Calculated properties

Calculations on AlTaO4 (space group #109) with r²SCAN+D3(BJ) yield a calculated lowest direct band-gap energy E_dir of 3.218 eV. Calculations on In7PAs6 (space group #160) (uniaxial strain ε = -2% along [11-20]) with HSE06 yield a calculated lowest direct band-gap energy E_dir of 0.412 eV, an elastic strain energy of 3.022 meV atom⁻¹ and an applied uniaxial stress (σ > 0 for tension) of -1.731 GPa. Experiment gives Sc2S3 (Fddd) a band gap of 2.78 eV. Calculations on Sc2S3 (space group #12) with r²SCAN0 yield a calculated lowest direct band-gap energy E_dir of 3.479 eV. With HSE06, we obtain for MgAg2SnSe3Te (space group #8) a calculated lowest direct band-gap energy E_dir of 0.893 eV and a reciprocal of the direction-averaged inverse hole effective mass of 0.317 m_0. Calculations on CaGeO3 perovskite (space group #62) with LDA yield a calculated lowest direct band-gap energy E_dir of 2.355 eV. Calculations on BiSb3Se6 (space group #6) with B1WC yield a calculated lowest direct band-gap energy E_dir of 0.551 eV. Calculations on WF3 (space group #12) (+2.4% equibiaxial strain in (001)) with HSE06 yield a calculated lowest direct band-gap energy E_dir of 1.114 eV. Calculations on MgB2O4 (space group #15) with PBEsol yield a calculated lowest direct band-gap energy E_dir of 6.821 eV. With HISS, we obtain for CsSnBr3 (space group #140) a calculated lowest direct band-gap energy E_dir of 1.274 eV. When MgZn2O3 (alloy, P63mc) is measured, the band gap is 3.99 eV (film, optical transmission). With HSE06, we obtain for MgZn2O3 (space group #31) a calculated lowest direct band-gap energy E_dir of 2.968 eV. Calculations on CaSe2 (space group #140) with PBEsol0 yield a calculated lowest direct band-gap energy E_dir of 3.200 eV. With r²SCAN+D3(BJ), we obtain for BiPTe2I2 (space group #6) a calculated lowest direct band-gap energy E_dir of 0.915 eV. When unstrained SnO (P4/nmm) is measured, the smallest direct gap is 2.27 eV. Calculations on SnO (space group #31) ([100]–[001] shear strain: +3.6%) with LDA yield a calculated lowest direct band-gap energy E_dir of 1.920 eV. Calculations on Cu2ZnHfS4 (space group #121) (+0.8% equibiaxial strain in (001)) with PBEsol yield a calculated lowest direct band-gap energy E_dir of 1.213 eV. With DD-r²SCANH, we obtain for Sn2PbSiO8 (space group #12) a calculated lowest direct band-gap energy E_dir of 2.823 eV. With WC, we obtain for SrCaAsI (space group #160) a calculated lowest direct band-gap energy E_dir of 1.685 eV. Calculations on Pb3Sn3SeS5 (space group Cm) (+1.5% biaxial strain in the (100) plane) with mBJ yield a calculated lowest direct band-gap energy E_dir of 1.412 eV. Calculations on NaICl2 (space group P63/mmc) with r²SCANh+SOC yield a calculated lowest direct band-gap energy E_dir of 1.971 eV. Calculations on Sr6STeSe4 (space group #12) (cell parameters taken from Ba6STeSe4) with HSEsol yield a calculated lowest direct band-gap energy E_dir of 2.894 eV. With evGW0@r²SCAN, we obtain for CaMg2Al2N4 (space group #8) a calculated lowest direct band-gap energy E_dir of 3.820 eV. Calculations on CdC2N2Se2 (space group #15) with DD-RSH-CAM yield a calculated lowest direct band-gap energy E_dir of 4.652 eV. Calculations on ScTaN2O (space group #46) with DSH+SOC yield a calculated lowest direct band-gap energy E_dir of 2.345 eV. With HSE06, we obtain for ordered Hf0.5Zr0.25Ti0.25O2 (space group #35) a calculated lowest direct band-gap energy E_dir of 4.252 eV. With r²SCANh, we obtain for Sr2CaBN3 (space group P4/mmm) a calculated lowest direct band-gap energy E_dir of 1.789 eV.